[r2SCAN] YRu2Si2 (I4/mmm), Ca substituting for Y, 1 in 5: lattice parameter a = 4.172 Å, lattice constant c = 9.544 Å, average distance from the dopant site to its 18 nearest neighbors = 3.231 Å, per-atom volume change ΔV/V0 = 0.379 %
[PBEsol] Cs2CuNbSe4 (cesium copper niobium selenide) (No. 70): atomic volume = 32.5 Å3/atom; vs observed: volume 33.39 Å³/atom (293 K, diffraction)
[HSE06] GeSb2Se2Te2 (No. 160): computed band gap = 0.56 eV
[PBEsol] Rb-Bi compound RbBi2 (No. 141): near-Fermi-level density of states (DOS, window half-width ≈ 0.4 eV) = 0.542 states/eV per atom
[PBE] Ga2AlP3 (gallium aluminum phosphide) (No. 44), neutral P-on-Al antisite defect (P_Al), 30-atom cell, from the pure elements (remark: doubtful: it includes the strain energy of another functional's geometry): ΔEf = 3.17 eV
[LDA] C54 titanium disilicide (No. 70), (010) surface plane, 4.1 Å film: E_surf = 2.28 J/m²
[PBEsol] cubic strontium fluoride, (111) surface plane, 13.3 Å film: E_surf = 0.38 J/m²; vs observed: surface energy 0.42 J/m² (single crystal, (111) face, cleavage)
[PET-OMat-S (machine-learned potential)] Cr3Si-type RhNb3, neutral Rh-site vacancy (V_Rh), 32-atom cell, Rh-rich: ΔEf = 4.10 eV
[PBEsol] lanthanum copper oxysulfide (No. 129), (100) surface plane, 7.9 Å film: ionization potential = 3.98 eV
[HSE06@PBE] zirconium disulfide (No. 186): computed minimum direct energy gap = 2.606 eV
[HSE06@PBE] wurtzite zinc telluride (No. 186), neutral Te-site vacancy (V_Te), 36-atom cell: computed largest Eg near the Fermi energy = 2.412 eV, computed electronic gap between occupied and empty levels = 2.412 eV; vs observed: ZnTe (P63mc): band gap 2.3 eV (nanostructure, micro-photoluminescence of single nanowires at room temperature)
[rev-vdW-DF2] MgPbO2 (P4mm): lattice parameter a = 3.996 Å, lattice constant c = 13.50 Å
[PBE] θ-CuAl2, neutral Al-on-Cu antisite defect (Al_Cu), 24-atom cell, Al-rich: ΔEf = 0.31 eV
[PBE] ScGaAl2O6 (scandium gallium aluminum oxide) (No. 146) (remark: doubtful: it includes the strain energy of another functional's geometry): E_f = -2.77 eV per atom
[LDA] PbGeCTe (No. 156), two-dimensional (2D) nanosheet, 3 layers: near-Fermi-level density of states (DOS, window half-width ≈ 0.2 eV) = 0.230 states/eV per atom
[PBE+D3(BJ)] arsenic (No. 64), two-dimensional (2D) nanosheet, 2 layers: workfunction = 4.10 eV; vs observed: As (R-3m): work function 3.75 eV (polycrystal, not well substantiated, photoelectric)
[PBEsol] silver selenide (No. 63), (100) surface plane, 9.2 Å film: ionization potential = 5.51 eV
[PBE] SiGeC2O8 (P1): E_f = -1.43 eV per atom
[PBE] Na6CuAgO4 (sodium copper silver oxide) (No. 148): electron effective mass = 0.77 m0
[r2SCAN] RuNiGe2 (ruthenium nickel germanide) (No. 26), (010) surface plane, 18.5 Å film (remark: doubtful: it includes the strain energy of another functional's geometry): E_surf = 2.61 J/m²
[HSEsol] ZnHg2SeTe2 (No. 44), (100) surface plane, 4.4 Å film: ionization potential = 5.61 eV
[PBE] C15 ZrMo2 (Fd-3m), neutral Mo vacancy, 24-atom cell: mean outward relaxation of the nearest neighbours around the defect = -0.105 Å, maximum host-atom displacement = 0.105 Å
[PBE] PbSnS2 (lead tin sulfide) (No. 166), (11-20) surface plane, 8.4 Å film: mean NN distance = 2.681 Å, slab thickness between the outermost nuclei = 6.650 Å, minimum distance between any two atoms = 2.643 Å
[PBE] Ni2MnGa (I4/mmm): magnetization M = 1.01 μB/atom; vs observed: Ni2MnGa (Fm-3m): saturation moment per atom 1 μB (bulk samples)